DFT results

According to DFT (r2SCAN), RbO3Br (space group R3m) has a volume per atom of 17.9 A^3/atom.
According to DFT (PBEsol), hexagonal InGaO₃ (+0.8% uniaxial strain along [0001]) has an E(ε) − E(0) of 0.392 meV/atom and a σ (uniaxial, tension positive) of 1.562 GPa.
At the PET-OMAD-S (machine-learned potential) level, tetragonal CrB shows a c44 of 199.8 GPa, a Poisson's ratio from the Hill-averaged bulk and shear moduli of 0.206, an aggregate compressional wave velocity V_P of 9.227 km s⁻¹, a polycrystalline shear wave velocity of 5.613 km s⁻¹ and an elastic-constant Debye temperature T_D of 918.1 K.
At the DFT (PBEsol) level, CuAu-ordered GaAlN2 (space group P-4m2) (+2.4% biaxial strain in the (001) plane, other dimensions held) shows a mean nearest-neighbor separation of 1.939 Å, a distance from gallium to the closest atom in its first coordination shell of 1.980 Å and a longest Ga–neighbour distance in the first coordination sphere of 1.980 Å.
According to DFT (r2SCAN), w-BN (space group P63mc) (at 2.5 GPa) has a hole effective mass m_h* harmonically averaged over directions of 0.664 m0.
According to revPBE, hexagonal ReB₂ (space group P6₃/mmc) (at 12 GPa) has a density of states N(E) averaged over approximately E_F ± 0.2 eV of 0.206 states/eV per atom.
According to DFT (PBE), Ti2MoB6 (space group R-3m) has an aggregate compressional wave velocity V_P of 10.32 km s⁻¹, a polycrystalline shear wave velocity of 6.523 km s⁻¹ and an elastic-constant Debye temperature T_D of 1043 K.
According to WC, L12 Ag3Au (space group Pm-3m) (on the lattice of Ag3In) has a calculated E_g of 0.00 eV.
At the DFT (PBEsol) level, PtCu (space group P-6m2) shows a c-axis resistivity–mean free path product of 12.32 10⁻¹⁶ Ω m².
According to PBE+D3(BJ), Al1 Ga1 O3 (space group R3m) (+0.5% biaxial strain in the (0001) plane) has a c13 of 91.31 GPa, a c33 of 67.44 GPa, a c44 of 52.97 GPa, an E(ε) − E(0) of 0.490 meV/atom, a mean in-plane stress σ_∥ (positive = tensile) of 1.135 GPa and a Poisson's ratio from the Hill-averaged bulk and shear moduli of 0.317.
According to DFT (PBEsol), Pt2Si (space group P-62m) has a c33 of 256.6 GPa, a c44 of 100.6 GPa, a Poisson's ratio from the Hill-averaged bulk and shear moduli of 0.410, an aggregate compressional wave velocity V_P of 4.279 km s⁻¹, a polycrystalline shear wave velocity of 1.669 km s⁻¹ and an elastic-constant Debye temperature T_D of 231.7 K.
According to PBE+D4, ZnCSe3 (space group R-3c) (remark: doubtful: the gap is so narrow that the bands may be crossed or inverted) has a calculated min. direct gap of 0.236 eV.
At the DFT (LDA) level, zinc-blende AlP (space group F4̄3m) (at 0.5 GPa) shows a hole effective mass m_h* harmonically averaged over directions of 0.348 m0.
At the r²SCAN+rVV10 level, Ga1 In1 P2 (space group P3m1) (on the lattice of InAlP2) shows a hole effective mass m_h* harmonically averaged over directions of 0.244 m0.
According to DFT (PBEsol), TaSiC2 (space group R-3m) has a formation energy from the elements of 0.06 eV atom⁻¹.
At the DFT (r2SCAN) level, N3 V1 W2 (space group P6̄m2) shows a volume per atom of 9.7 A^3/atom.
According to DFT (PBEsol), B1 In1 N1 P1 (space group R3m) has a bulk modulus K of 136 GPa.
At the MACE-MPA-0 (machine-learned potential) level, NiAs-type PtSb (space group P63/mmc) shows a bulk modulus K of 120 GPa.
According to DFT (r2SCAN), C2 Ta1 Zr1 (space group P6̄m2) has a density of states N(E) averaged over approximately E_F ± 0.2 eV of 0.583 states/eV per atom, a ⟨v_F⟩ of 3.438 10⁵ m/s, a Drude plasma energy ħω_p averaged over directions of 4.120 eV, an in-plane Drude plasma frequency of 4.131 eV, an ω_p ∥ c of 4.098 eV and a (ρλ)_avg over directions of 11.25 10⁻¹⁶ Ω m².
At the DFT (PBEsol) level, Au1 Mg1 (space group P4/nmm) shows a (ρλ)_ab of 8.994 10⁻¹⁶ Ω m² and a c-axis resistivity–mean free path product of 10.78 10⁻¹⁶ Ω m².
At the PET-OMAD-S (machine-learned potential) level, YAl2Si2 (space group P-3m1) shows a volume per atom of 19.6 A^3/atom. Measurements on it find a volume of 20.06 Å³/atom (diffraction).
According to DFT (PBEsol), Al1 Co1 Cu1 Ti1 (space group P4mm) has a (ρλ)_avg over directions of 11.07 10⁻¹⁶ Ω m², a (ρλ)_ab of 9.643 10⁻¹⁶ Ω m², a c-axis resistivity–mean free path product of 15.70 10⁻¹⁶ Ω m², a Poisson's ratio from the Hill-averaged bulk and shear moduli of 0.307, an aggregate compressional wave velocity V_P of 6.289 km s⁻¹ and a polycrystalline shear wave velocity of 3.320 km s⁻¹.
At the DFT (PBEsol) level, kotulskite (PdTe) (space group P6₃/mmc) (+1.5% biaxial strain in the (0001) plane) shows a (0001) out-of-plane strain of -1.385 %.
According to PET-OMAD-S (machine-learned potential), hexagonal diamond Si (space group P6₃/mmc) (+1% biaxial strain in the (0001) plane) has an E(ε) − E(0) of 2.376 meV/atom and a mean in-plane stress σ_∥ (positive = tensile) of 1.862 GPa.